DFT results

Crystal  Symmetry  Case  experiment  Method  Remark  Result
iseite (Mn2Mo3O8)  -  -  -  PBEsol  -  calculated electronic band gap 0.48 eV
full-Heusler Co2FeGa  -  -  saturation moment per atom 1.292 μB  r²SCAN0  -  magnetization M 1.75 μB per atom
T′-Nd2CuO4  I4/mmm, tetragonal  -  ordered moment 0.46 μB (for Cu, at a low temperature, by neutron scattering)  r²SCANh  4f moments left out  spin moment of copper 0.61 Bohr magnetons
tetragonal Ca2 Mg1 O7 Si2  P-421m, tetragonal  -  a = 7.829, c = 5.005 Å (akermanite, synthetic)  BEEF-vdW  -  cell parameter a 7.919 Å; cell length c 5.072 Å
cubic gallium niobium sulfide GaNb4S8  F-43m, cubic  -  -  PBEsol  -  enthalpy of formation -1.09 eV atom⁻¹
monoclinic B2S3  -  -  formation enthalpy -60.3 kcal/mol (298.15 K, crystalline)  LDA  -  enthalpy of formation -0.38 eV atom⁻¹
rock-salt CoO  Fm-3m  -  volume 9.68 Å³/atom (diffraction)  optB88-vdW  -  volume per atom 9.2 Å3/atom
Na2Ti2As2O  I4/mmm  -  -  r²SCAN+D4  -  spin moment of titanium 0.48 Bohr magnetons
RbCuZrSe3  Cmcm  -  a = 3.895 Å (single crystal, 293 K, single-crystal X-ray diffraction, on the paper's own axes)  PBE+D3  -  cell parameter a 3.861 Å; b-axis length 15.060 Å; cell length c 10.116 Å
Na3Li(SO4)2·6H2O  R3c  -  -  HSE06  -  calculated Eg^dir 7.00 eV
B2 NiAl  Pm-3m, cubic  -  volume 11.96 Å³/atom (diffraction)  revPBE+D3  -  volume per atom 11.5 Å3/atom
hexagonal Cs2 O12 Te1 W3  P63, hexagonal  -  volume 16.03 Å³/atom (296 K, diffraction)  r²SCAN+D4  -  volume per atom 16.1 Å3/atom
C14 ScOs2  -  -  -  PET-MAD (a learned potential that was trained on r²SCAN), at its own relaxed structure and not DFT's  -  enthalpy of formation -0.44 eV atom⁻¹
rocksalt KBr  -  -  zone-centre LO phonon 163 cm⁻¹ (at 77 or 295 K)  r²SCAN+rVV10  -  top Γ-point phonon frequency ν_max with the long-range dipole-dipole (LO-TO) correction 167 cm-1; LO phonon frequency at Γ 167 cm-1
BaZnF4  Cmc21  -  -  r²SCAN+D3  -  enthalpy of formation -3.43 eV atom⁻¹
zincblende BeS  F-43m, cubic  -  cohesive energy 824 kJ/mol (heats of formation)  r2SCAN  -  atomization energy per atom 4.59 eV atom⁻¹
monoclinic europium tungsten oxide Eu2W3O12  C2/c, monoclinic  -  -  PBE+U  -  cell parameter a 7.835 Å; b-axis length 11.643 Å; cell length c 11.617 Å; lattice parameter β 109.73 deg
AgAlTe2  I-42d  -  -  vdW-DF2  -  enthalpy of formation -0.45 eV atom⁻¹
NaGe3P3  Pmc21  -  volume 22.51 Å³/atom (93 K, diffraction)  PBEsol  -  volume per atom 22.3 Å3/atom
pyrite-type OsTe2  -  at the HSE06 geometry  -  DD-RSH-CAM  -  calculated Eg^dir 0.64 eV
pyrite-type SiP2  -  -  -  rVV10  -  enthalpy of formation -0.07 eV atom⁻¹
tetragonal LaOCl  -  -  formation enthalpy -1028 kJ/mol, or -3.551 eV/atom (powder, 298 K, oxide melt drop solution calorimetry)  PBE+D3  -  enthalpy of formation -3.29 eV atom⁻¹
tetragonal LaC2  I4/mmm  -  a = 3.94, c = 6.572 Å (body-centred tetragonal)  revPBE  -  cell parameter a 3.981 Å; cell length c 6.599 Å
monoclinic Sr2CaWO6  -  with r2SCAN cell and atomic positions  band gap 3.51 eV (double perovskite, powder, optical gap quoted from earlier work)  TASK  -  calculated electronic band gap 4.13 eV
W  Im-3m  -  volume 15.85 Å³/atom (298 K, diffraction)  PBE0  -  volume per atom 15.8 Å3/atom
orthorhombic B3 Ba5 F1 O9  Pnma, orthorhombic  -  a = 7.608, b = 14.83, c = 10.287 Å (orthorhombic, Sr5(BO3)3F type, Pnma setting, X-ray diffraction, on the paper's own axes)  RPBE  -  cell parameter a 7.869 Å; b-axis length 15.326 Å; cell length c 10.458 Å
Ba3Gd2P4S16  Pbcn  on the r2SCAN structure  -  PBE0  -  calculated electronic band gap 4.12 eV
rutile FeF2  -  -  FeF2 (amorphous): saturation moment per atom 1.3 μB (film, approximate; saturated at high field, below 21 K, magnetization)  r²SCAN+U  in its own antiferromagnetic order  magnetization M 0.00 μB per atom
PdPb2  I4/mcm  -  a = 6.849, c = 5.833 Å (CuAl2 type, X-ray diffraction)  r²SCAN+D3  -  cell parameter a 6.882 Å; cell length c 5.859 Å
tetragonal Ga4 Ge1 Pb4 S12  P-421c, tetragonal  -  -  r2SCAN  -  atomization energy per atom 3.67 eV atom⁻¹
rocksalt EuSe  -  -  formation enthalpy -392.5 kJ/mol  PBEsol  -  enthalpy of formation -2.09 eV atom⁻¹
defect chalcopyrite CdGa2S4  -  with r2SCAN cell and atomic positions  smallest direct gap 3.44 eV (optical absorption)  B3LYP  -  calculated Eg^dir 3.56 eV